Computed values

At the LDA level, Pb<sub>2</sub>TeS in P4/mmm, no. 123 shows a volume of 28.8 Å³ per atom.

According to PBEsol, Mg<sub>2</sub>SSe in R-3m, no. 166 has a volume of 18.8 Å³ per atom.

At the r2SCAN level, GeS<sub>2</sub>O<sub>6</sub> in P2<sub>1</sub>/c, no. 14 shows a volume of 13.0 Å³ per atom.

According to PET-MAD-S 1.6 (machine-learned potential), PbCl2-type ThS<sub>2</sub> has a volume of 22.3 Å³ per atom. When ThS2 (Pnma) is measured, the volume is 22.25 Å³/atom (diffraction).

According to PBEsol, AlIn<sub>3</sub>N<sub>4</sub> in P3m1, no. 156 has a volume of 14.1 Å³ per atom.

According to r²SCAN+D3(BJ), gamma-GaSe has a volume of 24.5 Å³ per atom. Experiment gives GaSe (P63/mmc) a volume of 24.24 Å³/atom (diffraction).

According to SevenNet-0 (machine-learned potential), NbP in I4<sub>1</sub>md, no. 109 has a volume of 16.2 Å³ per atom.

At the PBEsol level, AuNa<sub>2</sub> in I4/mcm, no. 140 shows a volume of 24.6 Å³ per atom. Measurements on it find a volume of 25.31 Å³/atom (diffraction).

At the rev-vdW-DF2 level, Sn<sub>2</sub>SeTe in P2<sub>1</sub>/m, no. 11 shows a volume of 29.8 Å³ per atom.

According to r2SCAN, CsCl-type RuTi has a volume of 14.5 Å³ per atom. In the lab, RuTi (Pm-3m) shows a volume of 14.42 Å³/atom (diffraction).

According to SevenNet-l3i5 (machine-learned potential), PbSnCaSrO6 in I-4, tetragonal has a volume of 14.2 Å³ per atom.

At the r2SCAN level, W shows a volume of 15.9 Å³ per atom. Experiment gives W (Im-3m) a volume of 15.85 Å³/atom (diffraction).